Calculated properties

* BaSrCo4O8 in P-3: DFT (PBEsol) magnetic moment per atom 0.00 μB per atom
* MoPd9Ta2 in #123: DFT (PBEsol) magnetic moment per atom 0.32 μB per atom
* inverse Heusler CoGeMn2, +3.6% uniaxial strain along [110], other dimensions held: DFT (PBEsol) (remark: doubtful) magnetic moment per atom 0.75 μB per atom [experiment: unstrained CoGeMn2 (F-43m): saturation moment per atom = 0.7475 μB (polycrystal, 5 K, SQUID)]
* Co5Mn2Pt in #99, +2% biaxial strain in the (110) plane: DFT (r2SCAN) magnetic moment per atom 2.08 μB per atom
* Fe2Ni3Pd3 in #47: r2SCAN+rVV10 magnetic moment per atom 1.25 μB per atom
* CoFe4Ni3 in #99, +2% biaxial strain in the (100) plane: DFT (PBEsol) magnetic moment per atom 1.67 μB per atom
* TiVSn2S8 in P2/m, +1% biaxial strain in the (001) plane: rev-vdW-DF2 magnetic moment per atom 0.05 μB per atom
* Ir3Co in I4/mmm, +1% uniaxial strain along [001]: hybrid DFT (HSE06) magnetic moment per atom 0.68 μB per atom